Calculated properties

## Ni2Pd2GeSi3 in #6
vdW-DF-cx results
remark: doubtful: it includes the strain energy of another functional's geometry
E_f: -0.49 eV per atom

## NaNbO3 in Pm-3m
vdW-DF-C09 results
average volume per atom: 12.3 A^3/atom
observed: volume = 12.24 Å³/atom (diffraction)

## AlGa2BN4 in #6, biaxially strained by -2% in the (001) plane
PBEsol results
average volume per atom: 9.3 A^3/atom

## Sn2CdAu in #164, biaxially strained by +3% in the (10-10) plane
PET-OMat-S (machine-learned potential) results
strain energy Es: 7.789 meV/atom
average of the two in-plane principal stresses (tension taken as positive): 1.522 GPa